DFT results

LaAu2Ge2 (space group I4/mmm) / BLYP / volume: 23.2 Å3/atom
niningerite (MgS) / rVV10 / volume: 18.0 Å3/atom [measured: volume = 17.61 Å³/atom (diffraction)]
Nb<sub>3</sub>CuO<sub>8</sub> (space group P2<sub>1</sub>/c, #14) / SCAN / volume: 11.5 Å3/atom [measured: volume = 11.67 Å³/atom (diffraction)]
zinc-blende ZnS / vdW-DF-cx / volume: 19.4 Å3/atom [measured: volume = 20.51 Å³/atom (diffraction)]
kagome metal Bi<sub>5</sub>Ti<sub>3</sub>Cs / revPBE / volume: 34.4 Å3/atom
wurtzite CdSe / optB86b-vdW / volume: 28.9 Å3/atom [measured: volume = 28.05 Å³/atom (diffraction)]
NbCuCs<sub>2</sub>Se<sub>4</sub> (space group Fddd, #70) / vdW-DF-cx / volume: 32.5 Å3/atom [measured: volume = 33.39 Å³/atom (293 K, diffraction)]
SrHfO3 (space group Pnma) / hybrid DFT (HSE06) / volume: 13.6 Å3/atom
MnI<sub>2</sub> (space group P-3m1, #164) / PBE+U / volume: 40.2 Å3/atom
PrAs (space group Fm-3m) / r²SCAN+D3 / volume: 27.9 Å3/atom [measured: volume = 26.96 Å³/atom (diffraction)]
LaB<sub>6</sub> (space group Pm-3m, #221) / DFT (r2SCAN) / volume: 10.2 Å3/atom [measured: volume = 10.26 Å³/atom (diffraction)]
VAgK<sub>2</sub>S<sub>4</sub> (space group Fddd, #70) / DFT (r2SCAN) / volume: 26.3 Å3/atom [measured: volume = 26.18 Å³/atom (diffraction)]